Computed values

Compound  Symmetry  Case  expt.  Theory  Cell volume per atom [Å³/atom]
L12 TiPd3  #221  -1% equibiaxial strain in (001)  unstrained TiPd3 (Pm-3m): volume 13.94 Å³/atom (diffraction)  hybrid DFT (HSE06)  14.5
Li2ZnSi  #216  -  Li2ZnSi (P-3m1): volume 16.06 Å³/atom (diffraction)  DFT-LDA  12.7
Cd3ZnS2Te2  #160  -  -  DFT (r2SCAN)  28.5
hafnia  #12  -  HfO2 (P21/c): volume 11.53 Å³/atom (diffraction)  hybrid DFT (HSE06)  14.3